DFT results

| compound | symmetry | system | experimental value | theory | remark | ionisation energy [eV] |
|---|---|---|---|---|---|---|
| alpha-cristobalite GeO2 | P41212 | (100) surface, 5.0 Å film | - | HSE06@PBE | - | 9.79 |
| 3R-WS<sub>2</sub> | R3m | isolated sheet, 1L | WS2 (R3m): ionisation energy 5.74 eV (film, 1 layer) | PW91 | - | 5.73 |
| Mo<sub>3</sub>SSe<sub>3</sub>Te<sub>2</sub> | - | neutral Vac<sub>Se</sub> defect (site 2 of 3) in a sheet, 27 atoms per supercell | - | HSE06@PBE | doubtful | 5.35 |
| HfZrS<sub>2</sub>Se<sub>2</sub> | Cm | isolated sheet, N = 2 layers | - | r2SCAN | doubtful | 5.94 |
| CaF2 | Fm-3m | (311) surface, 9.7 Å film | CaF2 (Fm-3m): ionisation energy 11.96 eV (printed as work function, counted from valence band top) | PBEsol | - | 7.38 |
| orthorhombic CaBr<sub>2</sub> (001) | - | 4.3 Å thick film | - | HSE06 | - | 8.28 |
| A-type Sc<sub>2</sub>O<sub>3</sub> (0001) | - | 5.5 Å thick film | - | HSE06 | - | 8.16 |
| HgMg<sub>2</sub>SeTe<sub>2</sub> (100) | Imm2 | 9.0 Å thick film | - | PBEsol | - | 5.49 |
| Cs<sub>2</sub>TeI<sub>6</sub> (111) | Fm-3m | 20.1 Å thick film | - | LDA | - | 5.89 |
| Sn6TeSSe10 | - | two-dimensional structure | - | r2SCAN | doubtful | 6.17 |
| ScIn<sub>2</sub>AlN<sub>4</sub> | - | (010)-cut slab, ~8 Å thick, indexed on the ordered crystal's axes, outermost N replaced by As | - | PBEsol | - | 5.53 |
| In<sub>2</sub>NAs (11-20) | P3m1 | 7.7 Å thick film | - | PBEsol | - | 4.95 |
| KYS<sub>2</sub> (11-20) | R-3m | 6.1 Å thick film | - | PBE | - | 4.28 |
| rutile TiO<sub>2</sub> (100) | - | 9.3 Å thick film | TiO2 (P42/mnm): ionisation energy 7.67 eV (single crystal, (110) face, UPS work function plus XPS valence-band edge) | optB86b-vdW | - | 7.86 |
| MoSTe | - | isolated sheet | - | PBE | doubtful | 5.83 |
| SnGeO<sub>4</sub> (100) | Cmmm | 9.7 Å thick film | - | PBEsol | - | 7.77 |
| NaHS (001) | P2<sub>1</sub>/m | 11.6 Å thick film | - | LDA | - | 5.38 |
| β-GaN (110) | - | 4.8 Å thick film | GaN (P63mc): ionisation energy 7.5 eV (p-type; sum of electron affinity and band gap) | PBEsol | - | 5.50 |
| YSc<sub>2</sub>InN<sub>4</sub> (100) | I4/mmm | 9.3 Å thick film | - | LDA | - | 4.09 |
| CdGeO3 | R-3c | (11-20) surface, 10.6 Å film | - | rev-vdW-DF2 | doubtful: the cells may differ in a second way, such as a distortion that only some of them made, so their differences needn't come from the stated change | 6.39 |
| rock-salt ZnO | Fm-3m | (001) surface, 8.5 Å film | ZnO (P63mc): ionisation energy 7.82 eV (photothreshold) | HSEsol | - | 6.25 |
| β-Si<sub>3</sub>N<sub>4</sub> (0001) | - | 7.3 Å thick film | - | PBE | - | 5.77 |
| Sc<sub>3</sub>InN<sub>4</sub> (11-20) | R-3m | 8.0 Å thick film | - | PBEsol | - | 3.76 |
| CaMg2Sb2 | - | (0001) film, about 8 Å thick, with Pb for the outermost Mg | - | HSE06@PBE | doubtful: the step to a band edge, which was taken from another method's bands, may not hold here | 3.20 |